First-principles data

TaMoC2 (space group #164)
functional: PBEsol
remark: without LO-TO splitting
top zone-centre optical mode: 671 cm-1

TaNbC (space group P3m1), +1.5% biaxial strain in the (0001) plane, other dimensions held
functional: PBEsol
avg. NN distance r_NN: 2.196 Å
shortest Ta nearest-neighbour distance: 2.193 Å
longest Ta–X distance (X = first-shell neighbor): 2.193 Å

CdZnSSe (space group Cm)
functional: LDA
hole effective mass (harmonic mean over directions): 0.258 m₀

cubic SrNbO3, -2.25% biaxial strain in the (001) plane, other dimensions held
functional: MACE-MPA-0 (machine-learned potential)
strain energy E_s: 20.21 meV per atom
mean in-plane stress (negative in compression): -11.49 GPa

K2AuAs (space group #63), +1% biaxial strain in the (001) plane
functional: PBEsol
remark: without LO-TO splitting
top zone-centre optical mode: 213 cm-1

Gd2CuS4 (space group I4/mmm)
functional: PBEsol
atomic volume: 19.7 A^3/atom

SrAgSCl (space group P4/nmm)
functional: PBEsol
formation energy: -1.41 eV per atom

SbGaAlP3 (space group P3m1)
functional: PET-OMat-S (machine-learned potential)
formation energy: -0.16 eV per atom

ZrOSe (space group P-4m2)
functional: PET-MAD-S 1.6 (machine-learned potential)
atomic volume: 22.3 A^3/atom

MnSe (space group Fm-3m), at 3 GPa
functional: SevenNet-0 (machine-learned potential)
longitudinal sound speed in the polycrystalline material: 4.760 km/s
aggregate shear-wave velocity V_S: 2.684 km/s
θ_D from elastic constants: 331.9 K
experimental value: MnSe (cubic, Fm-3m) at ambient pressure: Debye temperature = 360 K

rock salt barium sulphide (space group #225)
functional: PBE
atomic volume: 33.4 A^3/atom
experimental value: volume = 32.58 Å³/atom (diffraction)

fluorite-type zirconium(II) hydride
functional: PBEsol
atomic volume: 9.0 A^3/atom
experimental value: ZrH2 (I4/mmm): volume = 9.13 Å³/atom (diffraction)

VPtNi (space group Pmmm), -1.5% biaxial strain in the (001) plane
functional: LDA
theoretical E_gap: 0.00 eV

Sn3GeO8 (space group #12)
functional: HSE06@PBE
theoretical E_gap: 2.31 eV

SnCuO2 (space group #99)
functional: r2SCAN+D3(BJ)
mean Fermi speed: 4.621 10⁵ m/s

bct carbon (space group #139)
functional: GW (G0W0 from PBE)
theoretical smallest valence-to-conduction band gap at the same k-point: 6.068 eV
experimental value: C (diamond, Fd-3m): smallest direct gap = 7.3 eV

Zr2TaNbS4Se4, sheet, +1.5% biaxial strain in its plane
functional: r²SCAN
avg. NN distance r_NN: 2.545 Å
thickness between the outermost atoms: 3.067 Å
shortest Se nearest-neighbour distance: 2.608 Å
longest Se–X distance (X = first-shell neighbor): 2.714 Å

InGa5N6 (space group #8), +0.5% biaxial strain in the (001) plane
functional: SevenNet-0 (machine-learned potential)
atomic volume: 12.5 A^3/atom

Cd4HgS5 (space group P3m1)
functional: PBE
theoretical smallest valence-to-conduction band gap at the same k-point: 0.561 eV

TlTi5S8 (space group #12), -1.2% biaxial strain in the (001) plane
functional: r²SCAN
density of electronic states g(E) within roughly 0.4 eV on either side of the Fermi level: 0.581 states/eV per atom
strain energy E_s: 2.467 meV per atom
mean in-plane stress (negative in compression): -1.605 GPa

MgZnO2 (space group R3m)
functional: PBEsol
remark: doubtful: two programs disagree under PBEsol
Δn (n_e − n_o): -0.043

HfTa3Si4 (space group #25), at 5 GPa
functional: PBE
atomic volume: 16.1 A^3/atom

diiron arsenide (space group #129)
functional: PBEsol
lattice parameter along the a axis: 3.590 Å
unit-cell edge length c: 5.778 Å
mass per unit volume: 8.322 g/cm³
avg. NN distance r_NN: 2.369 Å
experimental value: a = 3.634, c = 5.985 Å (Cu2Sb type)

IrRu2Ni (space group #187)
functional: PET-OMat-S (machine-learned potential)
VRH shear modulus G: 127.8 GPa
Hill Young's modulus E_H: 332.0 GPa
elastic constant C11: 476.1 GPa
elastic constant C12: 181.9 GPa
elastic constant C13: 173.3 GPa
elastic constant C33: 473.2 GPa